compound	space group	case	method	average volume per atom [Å^3/atom]	expt.
Cu1 Li1 Te1	F-43m	-	PET-OMat-S (machine-learned potential)	20.3	-
In3AlP3As	Amm2	-1.2% biaxial strain in the (010) plane	DFT (PBEsol)	24.3	-
In3Si2Bi2	C2/m	-	DFT (PBEsol)	26.2	-
monoclinic CaC2-III	-	-	DFT (PBEsol)	15.6	CaC2 (P-1): volume = 16.32 Å³/atom (diffraction)
Bi1 Hf2 Na1 O6	Imm2	+1% uniaxial strain parallel to [001]	MACE-MPA-0 (machine-learned potential)	13.5	-
Ag1 La1 S1 Se1	P3m1	-	DFT (PBEsol)	25.9	-
ordered SrRu2Si1.5Ge0.5	Amm2	-	MACE-MPA-0 (machine-learned potential)	19.3	-
Pt1 Ru1 Ti1	P63/mmc	-	PET-OMAD-S (machine-learned potential)	14.5	-
Sb1 Se1 Zn1	Pmn21	-	rev-vdW-DF2	23.5	-
ordered In0.75Al0.25Sb0.25As0.75	Pmm2	external pressure of 2 GPa	r²SCAN+rVV10+SOC	27.4	-
Ga1 N2 Zr1	C2/m	-	DFT (PBEsol)	11.2	-
ordered Hf0.5Zr0.5MoSi	Cm	-	r²SCAN+SOC	16.5	-